monoclinic SnSiGe2 [Cm] by DFT-PBEsol → volume 25 Å³/atom
Al2O3 [R-3] by DFT-PBE → volume 9 Å³/atom [experimental value: Al2O3 (R-3c): volume = 8.47 Å³/atom (diffraction)]